Simulation summary

| formula | space group | system | functional | remark | result | experiment |
|---|---|---|---|---|---|---|
| monoclinic ordered Ge$_{0.5}$Si$_{0.5}$O$_2$ | P2$_1$, No. 4 | - | LAK | doubtful: it includes the strain energy of another functional's geometry | ΔE$_f$ -2.4 eV/atom | - |
| monoclinic Gd1 Mo2 O8 Rb1 | C2/c, No. 15 | - | PBE+U | - | maximum local spin moment 6.840 Bohr magnetons | - |
| antiperovskite Mn3ZnC | Pm-3m | - | RPBE | - | D(E) averaged from about 0.2 eV below to about 0.2 eV above E$_F$ 0.600 states/eV per atom; spin polarisation of the electronic states near the Fermi level -37.80 %; maximum local spin moment 2.315 Bohr magnetons | ordered moment = 1.6 μB (cubic, for Mn, ferromagnetic cubic phase, between 233 K and 380 K) |
| NaCl-type NaI | - | biaxial ε$_∥$ = +2.4%, (001) plane | GGA-PBEsol | - | static dielectric constant 8 | unstrained NaI (Fm-3m): static permittivity = 7.28 (298 K) |
| triclinic Ge5 Si5 Sn2 | P1, No. 1 | - | GFN1-xTB (tight binding) | - | lowest zone-center optical phonon frequency (negative if imaginary) 29.98 cm-1 | - |
| rhombohedral Cd1 Ni1 O2 | R$\bar{3}$m, No. 166 | - | GGA-PBE | - | net spin moment 0.0 Bohr magnetons per atom | - |
| rhombohedral Al1 Ga2 N5 Y2 | R$\bar{3}$m, No. 166 | - | MACE-MPA-0 (machine-learned potential) | - | mean atomic volume 11 Å³ per atom | - |
| orthorhombic O3 Pb1 Zr1 | Pnma, No. 62 | - | r²SCAN | doubtful: it includes the strain energy of another functional's geometry | relative energy E$_{rel}$ (reference: Amm2 structure) 2.18 meV per atom | - |
| MgO | Fm-3m | - | PBEsol+U | - | frequency of the highest optical mode at Γ in the computed cell 551.2 cm-1 | - |
| orthorhombic As2 Cu3 I2 Ta1 | Cmm2, No. 35 | +1.5% biaxial strain in (010), no Poisson relaxation | PW91 | - | average electron effective mass 1.32 m0 | - |
| NaCl-type SnS | - | - | SevenNet-0 (machine-learned potential) | - | frequency of the highest optical mode at Γ in the computed cell 241.7 cm-1 | - |
| monoclinic Au1 Li1 Na6 S4 | C2/m, No. 12 | - | revPBE | doubtful: it includes the strain energy of another functional's geometry | ΔE$_f$ -1.0 eV/atom | - |
| orthorhombic Co3 Ni2 Si10 | Immm, No. 71 | - | SevenNet-l3i5 (machine-learned potential) | - | lowest zone-center optical phonon frequency (negative if imaginary) 78.00 cm-1 | - |
| NaLaTi2O6 | P4/mmm | - | LDA | doubtful: it includes the strain energy of another functional's geometry | ΔE$_f$ -3.4 eV/atom | - |
| rhombohedral Co3 Ge1 Pd1 Si3 | R3, No. 146 | ε_[0001] = -2.4%, uniaxial | GGA-PBE | - | lattice parameter a 6.497 Å; length of lattice vector c 7.894 Å; ρ$_{calc}$ 7.596 g/cm3; ⟨d$_{NN}$⟩ 2.358 Å; minimum first-shell coordination distance d$_{min}$ of Si 2.338 Å; largest Si–ligand distance in the first coordination shell 2.980 Å | - |
| orthorhombic Au1 La1 | Cmcm, No. 63 | - | r²SCAN | - | lattice parameter a 3.984 Å; b-axis length 11.53 Å; length of lattice vector c 4.818 Å; ρ$_{calc}$ 10.08 g/cm3; ⟨d$_{NN}$⟩ 3.158 Å; minimum first-shell coordination distance d$_{min}$ of Au 3.143 Å | a = 3.95, b = 11.2, c = 4.78 Å (on the paper's own axes) |
| RuN | F-43m | - | LDA | without LO-TO splitting | highest Γ-point phonon frequency 598 cm-1 | - |
| Pb2NbZrO6 | Fm-3m | - | MACE-MPA-0 (machine-learned potential) | - | VRH shear modulus G 44.51 GPa; modulus of elasticity (Hill average) 122.0 GPa; second-order elastic constant C$_{11}$ 264.8 GPa; second-order elastic constant C$_{12}$ 103.8 GPa; second-order elastic constant C$_{44}$ 29.26 GPa; VRH Poisson's ratio 0.371 | - |
| rhombohedral Hg1 Pb1 Se1 Te1 | R3m, No. 160 | - | r²SCAN | doubtful: this method may have relaxed the cell to another structure than the given one; without LO-TO splitting | highest Γ-point phonon frequency 131 cm-1 | - |
| trigonal ordered SnS$_{0.5}$Se$_{1.5}$ | P3m1, No. 156 | biaxial ε$_∥$ = -1%, (0001) plane | HSE06@PBE | - | calculated minimum direct band gap 1.528 eV | - |
| Al2CTe | R3m | +3% shear strain between [1-100] and [0001] | rev-vdW-DF2 | without LO-TO splitting | highest Γ-point phonon frequency 677 cm-1 | - |
| tetragonal ordered SnS$_{0.5}$Te$_{0.5}$ | P4/mmm, No. 123 | - | GGA-PBEsol | - | mean atomic volume 28 Å³ per atom | - |
| Nb2S5 | Pbam | - | HSEsol | - | calculated E$_{gap}$ 0.8 eV | - |
| tetragonal Ag1 Al1 Mn2 | P4/mmm, No. 123 | ↑↓↑↓ spin stacking of (110) planes | GGA-PBEsol | - | mean atomic volume 14 Å³ per atom | - |
| orthorhombic C1 Ge1 Si2 | Pmn2$_1$, No. 31 | biaxial ε$_∥$ = -0.75%, (001) plane | PET-OMAD-S (machine-learned potential) | - | strain energy E$_s$ 1.104 meV per atom; average in-plane stress (σ$_{xx}$ + σ$_{yy}$)/2 (tensile > 0) -1.621 GPa | - |
| tetragonal Mg2 Pb1 S5 Sn2 | I4/mmm, No. 139 | biaxial ε$_∥$ = +2%, (001) plane | GGA-PBE | - | lattice strain perpendicular to the (001) planes -0.738 % | - |
| monoclinic ordered AlP$_{0.75}$As$_{0.25}$ | Pm, No. 6 | - | LDA | - | hole conductivity effective mass (directional harmonic mean) 0.376 m0 | - |
| rhombohedral Cu2 H1 N1 | R3m, No. 160 | - | r2SCAN+rVV10 | - | mean atomic volume 9 Å³ per atom | - |
| monoclinic Ge8 Mo2 Ni1 Ti1 | Pm, No. 6 | biaxial ε$_∥$ = -1%, (010) plane | GGA-PBE | - | largest Ti–ligand distance in the first coordination shell 2.740 Å; lattice strain perpendicular to the (010) planes 0.744 % | - |
| orthorhombic Re3 Ru5 | Pmm2, No. 25 | - | GGA-PBE | - | D(E) averaged from about 0.2 eV below to about 0.2 eV above E$_F$ 0.751 states/eV per atom | - |
| CdMg3S2Se2 | Cmm2 | - | AM05 | - | ΔE$_f$ -1.1 eV/atom | - |
| trigonal Pt3 S4 Se2 | P$\bar{3}$m1, No. 164 | - | rev-vdW-DF2 | doubtful: it includes the strain energy of another functional's geometry | ΔE$_f$ -0.5 eV/atom | - |